Computed values

Within DFT-PBE, trigonal Ga5AlPAs5 in P3m1 is found to have a volume of 23.2 Å³ per atom.
Experiment gives unstrained In2O3 (R-3c) a volume of 12.61 Å³/atom (diffraction). Within DFT-PBEsol, corundum-type In2O3 in R-3c (uniaxial strain ∥ [0001]: +3%) is found to have a volume of 12.9 Å³ per atom.
LaScAl2O6 in P-3m1 was studied in MACE-MPA-0+D3(BJ) (machine-learned potential), where its volume equals 11.8 Å³ per atom.
Experiment gives Ru (P63/mmc) a volume of 13.55 Å³/atom (diffraction). face-centered cubic Ru was studied in SCAN, where its volume equals 13.4 Å³ per atom.